According to LDA, In2GaAlAs4 (space group Pmm2) has a lattice constant a of 4.112 Å, a lattice constant b of 8.223 Å and a lattice constant c of 5.831 Å. According to GGA-PBEsol, Co2NiSi6 (space group P-3m1) has a lattice constant a of 3.759 Å and a lattice constant c of 9.268 Å. According to GGA-PBEsol, tetragonal MgH2 has a lattice constant a of 4.476 Å, a lattice constant c of 3.008 Å, a density of 1.450 g/cm³, a mean distance to the nearest neighbour of 1.927 Å and a shortest distance between two atoms of 1.927 Å. When it is measured, a = 4.501, c = 3.01 Å (α, rutile) and the density is 1.45 g/cm³. According to PBE+D3(BJ), 2H-SnS2 (space group P-3m1) (under -2.4% of biaxial strain in the (0001) plane) has a lattice constant a of 3.579 Å and a lattice constant c of 5.916 Å. In experiments on unstrained SnS2 (P-3m1), a = 3.649 Å (powder X-ray diffraction). At the GGA-PBEsol level, Al substituting for Si in beta-Si3N4 (space group P63/m) (5.56% Al) shows a lattice constant a of 7.658 Å, a lattice constant c of 2.919 Å, a mean distance from the doped site to its 4 nearest neighbours of 1.836 Å and a change in volume per atom of 1.066 %. At the GGA-PBE level, Al6P5Sb (space group Pmm2) shows a lattice constant a of 3.974 Å, a lattice constant b of 11.96 Å, a lattice constant c of 5.604 Å, a density of 2.735 g/cm³, a mean distance to the nearest neighbour of 2.407 Å and a mean distance from Sb to its 4 nearest neighbours of 2.620 Å. According to GGA-PBEsol, ordered CdTe0.75Se0.25 (space group P-43m) has a lattice constant a of 6.394 Å. At the GGA-PBEsol level, Te substituting for I (4-fold site) in Na4BaS2I2 (space group P4/mmm) (25% Te) shows a lattice constant a of 5.119 Å, a lattice constant c of 11.46 Å, a mean distance from the doped site to its 4 nearest neighbours of 3.620 Å and a change in volume per atom of -0.835 %. According to GGA-PBEsol, Cl at the C position (Cl_C) (next to 3 Nb and 3 V) in VNb3C2N2 (space group P3m1) (25% Cl) has a lattice constant a of 2.950 Å, a lattice constant c of 11.75 Å, a mean distance from the doped site to its 6 nearest neighbours of 2.622 Å and a change in volume per atom of 6.224 %. At the r²SCAN level, Pt at the Rh position (Pt_Rh) (next to 6 Al and 3 Th) in AlRhTh (space group P31m) (1 in 9) shows a lattice constant a of 7.187 Å, a lattice constant c of 4.145 Å, a mean distance from the doped site to its 9 nearest neighbours of 2.788 Å and a change in volume per atom of 0.381 %. At the r²SCAN level, Si6GeCSn4 (space group Pm) shows a lattice constant a of 5.667 Å, a lattice constant b of 3.850 Å, a lattice constant c of 12.25 Å and a β of the conventional cell of 90.21 °. At the GGA-PBE level, Mg at the Ti position (Mg_Ti) in ordered Hf0.5Ti0.5Si2 (space group F222) (1 in 6) shows a lattice constant a of 4.944 Å, a lattice constant b of 8.488 Å, a lattice constant c of 8.825 Å, a mean distance from the doped site to its 10 nearest neighbours of 2.859 Å and a change in volume per atom of 1.149 %.